Computed values

Q: What does HSE give for InAl3As3P in Amm2 (+4.5% shear strain between [100] and [001])?
A: The calculated smallest direct gap is 1.757 eV, the median energy of the optical transitions is 5.210 eV, the energy relative to the unstrained cell is 7.833 meV/atom and the shear stress is 2.373 GPa.

Q: What does HSE12s give for orthorhombic carbon diselenide in #60?
A: The calculated smallest direct gap is 3.068 eV and the hole mass (harmonic mean over directions) is 0.925 m_e.

Task: estimate the HSE result for InAlSe2 in I-42d.
Answer: calculated smallest direct gap 2.359 eV and hole mass (harmonic mean over directions) 0.468 m_e

Q: What does r²SCANh give for monoclinic C2I4O2Pt2 in #15 (biaxial ε∥ = -1.5%, (001) plane)?
A: The calculated smallest direct gap is 2.491 eV.

Task: estimate the TPSSh result for 2H-BaNiO3 in P63/mmc (-2% biaxial strain in the (11-20) plane).
Answer: calculated smallest direct gap 2.532 eV

Q: What does M06 give for wurtzite magnesium telluride?
A: The calculated smallest direct gap is 4.113 eV.
In the lab, it shows a band gap of 3.49 eV (β, wurtzite, direct).

Task: estimate the HSE result for Ba2BiTaO6 in R-3 (+2.4% shear strain between [1-100] and [0001]).
Answer: calculated smallest direct gap 3.619 eV, energy relative to the unstrained cell 0.796 meV/atom and shear stress 1.010 GPa
Experiment gives Ba2BiTaO6 (R-3) a band gap of 3.2 eV (film, 40 nm, optical absorption).

Task: estimate the HSE06+D3(BJ) result for monoclinic C2H5N7O4 in #14.
Answer: calculated smallest direct gap 3.404 eV

Q: What does CAM-B3LYP give for orthorhombic strontium zirconium oxide in #62 (uniaxially strained by +2.4% along [100], zero transverse strain)?
A: The calculated smallest direct gap is 8.504 eV, the energy relative to the unstrained cell is 6.815 meV/atom and the uniaxial stress, positive in tension is 6.449 GPa.

Task: estimate the evGW0@r²SCAN result for tetragonal germanium(IV) selenide in #122 (using the GeS2 cell parameters).
Answer: calculated smallest direct gap 2.048 eV
When unstrained GeSe2 (P21/c) is measured, the band gap is 2.5 eV (crystalline).

Q: What does HSE06+D3 give for triclinic C4H6N2S4 in #2 (P = 1 GPa)?
A: The calculated smallest direct gap is 2.026 eV.

Task: estimate the PBEsol+U result for LiNbO3-type magnesium titanium trioxide in #161 (+2.25% strain applied along the [1-100] axis).
Answer: calculated smallest direct gap 3.956 eV
Measurements on unstrained MgTiO3 (R-3) find a band gap of 3.7 eV (298 K).

Task: estimate the HSEsol result for orthorhombic MgHg2Te3 in #44.
Answer: calculated smallest direct gap 0.931 eV

Q: What does AM05 give for 2H delafossite copper(I) aluminate (biaxial ε∥ = +1.5%, (10-10) plane)?
A: The calculated smallest direct gap is 2.422 eV.

Q: What does r²SCAN give for rhombohedral Al6BAs7 in #160?
A: The calculated smallest direct gap is 0.616 eV.

Task: estimate the r²SCAN+D3(BJ) result for rhombohedral CaPO3 in #148.
Answer: calculated smallest direct gap 2.821 eV

Task: estimate the evGW0@r²SCAN result for hexagonal Zn3S2Se in #186 (P = 4 GPa).
Answer: calculated smallest direct gap 3.430 eV

Task: estimate the HSE result for trigonal Mg2HgCdTe4 in #156 (using the Mg2HgZnTe4 cell parameters).
Answer: calculated smallest direct gap 1.537 eV and median energy of the optical transitions 5.525 eV

Task: estimate the HSE result for triclinic In5AlAs2P4 in #1 ((010) biaxial strain, ε∥ = +1%, ε⊥ = 0).
Answer: calculated smallest direct gap 1.356 eV, hole mass (harmonic mean over directions) 0.224 m_e, energy relative to the unstrained cell 2.436 meV/atom and mean in-plane stress, positive in tension 1.496 GPa

Task: estimate the DD-RSH-CAM result for orthorhombic Sc2TaVO8 in #38.
Answer: calculated smallest direct gap 6.441 eV

Q: What does HSE give for monoclinic AlNbO4 in C2/m?
A: The calculated smallest direct gap is 5.475 eV.

Task: estimate the RS-DDH result for hexagonal BaAlBO3F2 in #176 (P = 12 GPa).
Answer: calculated smallest direct gap 10.66 eV
Experimentally, BaAlBO3F2 (P-62c) at ambient pressure has an optical gap of 7.52 eV (UV absorption edge).

Q: What does HSE give for orthorhombic Ba2TiSnO6 in #25?
A: The calculated smallest direct gap is 4.193 eV.

Task: estimate the HSE12 result for CsTlIn2Cl4 in P2/m.
Answer: calculated smallest direct gap 3.213 eV